{"compound": "ZnTe doped with phosphorus (10^17.5 cm⁻³) and sulfur (10^17.5 cm⁻³) at a growth temperature of 1000 °C and an anion share of 1", "method": "r2SCAN", "log10 of the holes per cm³": 19.47, "acceptor level [eV]": 0.0447, "log10 of the compensating charge per cm³": 14.66, "supersaturation [eV]": -0.490}
{"compound": "Na4B2O5", "space_group": "C2/c", "method": "DFT-r2SCAN", "volume [Å³ per atom]": 11, "experimental value": "volume = 11.42 Å³/atom (diffraction)"}